Simulation summary

BEEF-vdW gives a free-standing 2D crystal of Se3Sn2Te (space group Pmn21, no. 31) (1L) a formation energy from the elements of -0.20 eV atom⁻¹.
PET-OMAD-S (machine-learned potential) gives the (100) facet of Y-Cu compound Y3Cu2 (space group Cmmm, no. 65) (4.4 Å slab) a surface energy γ of 1.08 J m⁻².
PBEsol+SOC predicts that a Sb substitutional on Zn (Sb_Zn) (next to 3 S and 1 Te) in SSeTe2Zn4 (space group R3m, no. 160) (1 out of 16) (remark: doubtful: the moment doesn't fit the electron count, so bands are partly filled on this k-mesh) has a net magnetic moment of the simulation cell (spin only) of 0.853 μB, a maximum site-projected spin moment of 0.206 μB and a largest orbital moment magnitude on any atom of 0.004 μB.
r2SCAN+rVV10 predicts that Cl substituting for O (site 1 of 4) in CoP2O7 (space group C2) (1 in 21) has a net magnetic moment of the simulation cell (spin only) of 14 μB and a maximum site-projected spin moment of 3.249 μB.
DFT (PBEsol) predicts that a neutral Au antisite on the Y site (Au_Y) in AgAuCuMg3Y3 (space group P3, no. 143) (27-atom supercell) has a mean density of states in a window of roughly ±0.4 eV centred on EF of 0.739 states/eV per atom.
r2SCAN+D3(BJ) gives a neutral W-on-Nb antisite in NbWS4 (space group P1) (36-atom cell, from the pure elements) a formation enthalpy of 0.82 eV.
DFT (r2SCAN) gives hafnium tantalum tungsten carbide (Hf3Ta3W2C8) (space group P2/m, no. 10) a formation energy from the elements of -0.68 eV atom⁻¹.
HISS gives a free-standing 2D crystal of zirconium sulfide (ZrS2) (space group R-3m, no. 166) (1L) a conduction band minimum below the vacuum level of 5.10 eV.
DFT (r2SCAN) predicts that the (100) facet of Cu-Zn compound Cu2Zn3 (space group Fdd2, no. 43) (6.5 Å slab) (remark: doubtful: the cells may differ in a second way, such as a distortion that only some of them made, so their differences needn't come from the stated change) has a surface energy γ of 1.05 J m⁻².
DFT (PBEsol) predicts that the (100) facet of strontium copper osmium oxide (Sr2CuOsO6) (space group I4/m, no. 87) (5.3 Å slab) has a maximum site-projected spin moment of 0.370 μB.
v2-sregTM gives the Sr-Pd-Ag compound Sr2PdAg (space group P4/mmm, no. 123) a mean density of states in a window of roughly ±0.4 eV centred on EF of 0.498 states/eV per atom.
DFT (r2SCAN) predicts that a (11-20) film of CoCuSn4 (about 9 Å thick ({110} on the underlying cubic axes)) (remark: doubtful) has a mean density of states in a window of roughly ±0.2 eV centred on EF of 0.364 states/eV per atom.
AM05 gives the Hf-Ti-Nb-Mn compound HfTiNbMn3 (space group I4/mmm, no. 139) a total magnetic moment per atom of 0.22 μB/atom.
DFT (r2SCAN) predicts that a Ru substitutional on Ta (Ru_Ta) in γ-Ba4O9Ta2 (space group P63/m, no. 176) (1 out of 4) has an a of 6.059 Å, a lattice parameter c of 16.54 Å, a mean distance between the dopant and its 3 nearest neighbours of 1.878 Å and a relative change in volume per atom of -1.135 %.
DFT (r2SCAN) predicts that the (010) surface of Pd3Cu2In (space group Cmmm) (6.2 Å film) has a mean NN distance of 2.585 Å, a film thickness measured between the outermost atomic centers of 4.520 Å and a shortest interatomic contact of 2.544 Å.
r2SCAN+rVV10 predicts that Heusler AlFe2Mn (remark: not the ground state) has a total magnetic moment per atom of 1.60 μB/atom. Experiment gives it a saturation moment per atom of 0.395 μB (magnetization).